First-principles data

When ZrTe2S6 (C2/m) is calculated with HSE06+D3(BJ), the ΔH_f is -0.60 eV per atom.
We ran PET-MAD-S 1.6 (machine-learned potential) on BaAs3 (barium arsenide) (C2/m) and found that its ΔH_f is -0.79 eV per atom.
When Sr2ScSbO6 (I4/m) (+0.8% biaxial strain in the (110) plane) is calculated with hybrid DFT (HSE06), the theoretical minimum direct band gap is 5.546 eV.
When GeSn2S5Se (P3m1) is calculated with r²SCAN+D3(BJ), the m_e* is 0.43 mₑ.
We ran DFT (PBEsol) on Ga3AlNSb3 (Pmm2) and found that its theoretical energy gap is 0.00 eV.
When Na4H2O2BrCl (Pm) (-3% uniaxial strain along [010], other dimensions held) is calculated with DFT (PBEsol), the E_strained − E_unstrained is 3.193 meV atom⁻¹ and the tension-positive uniaxial stress is -2.232 GPa.
When MgHg4Se2Te3 (I-4m2) is calculated with HISS, the volume per atom is 32.0 Å3/atom.
When intermetallic TiCu3 (P63/mmc) is calculated with DFT-LDA, the electronic DOS in a window of about ±0.2 eV centered on the Fermi energy is 0.993 states/eV per atom.
When Cu2VTe3S (Cm) is calculated with DFT (r2SCAN), the electronic DOS in a window of about ±0.4 eV centered on the Fermi energy is 0.471 states/eV per atom.
When B1 PbSe (+3.6% shear strain between [001] and [110]) is calculated with PET-OMat-S (machine-learned potential) (remark: without LO-TO splitting), the highest Γ-point phonon frequency is 37 cm^-1. In experiments on unstrained PbSe (NaCl type, Fm-3m), the zone-centre TO phonon is 44 cm⁻¹ (77 K).
When intermetallic HfZrNi4Al2 (P-6m2) is calculated with PET-OMat-S (machine-learned potential), the minimum optical phonon frequency ω_min at the Γ point (imaginary modes negative) is 111.8 cm^-1.
We ran DFT (PBEsol) on CuAu2BiSe4 (I-42m) and found that its bulk modulus is 67 GPa.
When ordered K0.2Na0.8Br (R-3m) is calculated with DFT-LDA, the harmonic mean of the directional hole effective masses is 1.011 mₑ.
We ran DFT (r2SCAN) on BaSrAg4Ge2Si2 (Amm2) and found that its electronic DOS in a window of about ±0.4 eV centered on the Fermi energy is 0.332 states/eV per atom, its maximum zone-centre vibrational frequency of the computational cell is 313.7 cm^-1 and its mixing energy relative to SrAg2GeSi and BaAg2GeSi in the I4mm structure is 5.257 meV atom⁻¹.
We ran MACE-MPA-0 (machine-learned potential) on IrB4 (iridium boride) (R-3m) (remark: doubtful: it relaxed to a cell whose proportions differ from the given one's by over 8%) and found that its volume per atom is 8.3 Å3/atom.
When HgTl2SnI4 (mercury thallium tin iodide) (C2/m) is calculated with DFT (r2SCAN), the volume per atom is 39.8 Å3/atom.
When Ga4AsN3 (P-43m) is calculated with DFT (r2SCAN), the maximum zone-centre vibrational frequency of the computational cell is 536.2 cm^-1 and the mixing energy relative to GaAs and GaN in the F-43m structure is 304.4 meV atom⁻¹.
When W2Ti2Te5Se3 (Pm) is calculated with rVV10, the theoretical density is 7.222 g cm⁻³, the mean nearest-neighbour distance is 2.662 Å, the lattice parameter a is 6.226 Å, the cell parameter along the b axis is 3.590 Å, the c is 13.86 Å and the interaxial angle β in the conventional cell is 96.48 deg.
When CaNaSCl (R3m) is calculated with DFT-LDA, the ΔH_f is -2.03 eV per atom.
When Na2La2SeS3 (Cm) is calculated with DFT (PBEsol), the bulk modulus is 40 GPa.
When W2Ru3Ag3 (Amm2) is calculated with DFT (PBEsol), the Debye characteristic temperature from elastic data is 351.0 K.
When Mg2CdHgZnS5 (Cm) is calculated with DFT (r2SCAN), the volume per atom is 23.1 Å3/atom.
We ran DFT (PBEsol) on V2CGa (R-3m) and found that its minimum optical phonon frequency ω_min at the Γ point (imaginary modes negative) is 131.2 cm^-1, its basal-plane ρ_e-ph at room temperature is 19.90 μΩ-cm, its c-axis electron-phonon resistivity at room temperature is 20.17 μΩ-cm, its e-ph coupling constant is 0.324 and its electronic mean free path at room temperature is 6.478 nm.
When CdZnSSe (R3m) (on the lattice of HgZnSSe) is calculated with MN15-L, the theoretical minimum direct band gap is 1.801 eV. Experiment gives Cd0.5Zn0.5S0.5Se0.5 (wurtzite, P63mc) a band gap of 2.43 eV (film, 300 K, optical transmission).
We ran DFT-LDA on GaSe (Fm-3m) and found that its volume per atom is 19.5 Å3/atom. When GaSe (P63/mmc) is measured, the volume is 24.24 Å³/atom (diffraction).
We ran HISS on RuRh2Zn (I-4m2) and found that its volume per atom is 13.3 Å3/atom.
We ran PET-OMAD-S (machine-learned potential) on CaLaNiCu (Amm2) (-4.5% uniaxial strain along [001], other dimensions held) (remark: doubtful: it relaxed to a cell whose proportions differ from the given one's by over 8%) and found that its minimum optical phonon frequency ω_min at the Γ point (imaginary modes negative) is 95.37 cm^-1.
We ran DFT (PBEsol) on intermetallic Nb2MoPt (Fm-3m) and found that its minimum optical phonon frequency ω_min at the Γ point (imaginary modes negative) is 115.4 cm^-1.
We ran hybrid DFT (HSE06) on In3Al2As4Sb (Imm2) and found that its theoretical energy gap is 0.89 eV.
We ran PET-OMat-S (machine-learned potential) on intermetallic TiNb2Pt (P42/mmc) and found that its bulk modulus is 181 GPa.
We ran DFT (r2SCAN) on CsLuGaF7 (cesium lutetium gallium fluoride) (Amm2) (remark: without LO-TO splitting) and found that its highest Γ-point phonon frequency is 566 cm^-1.
When MgIn2GeN4 (I-42m) (-1.5% biaxial strain in the (100) plane) is calculated with PET-OMAD-S (machine-learned potential), the volume per atom is 13.4 Å3/atom.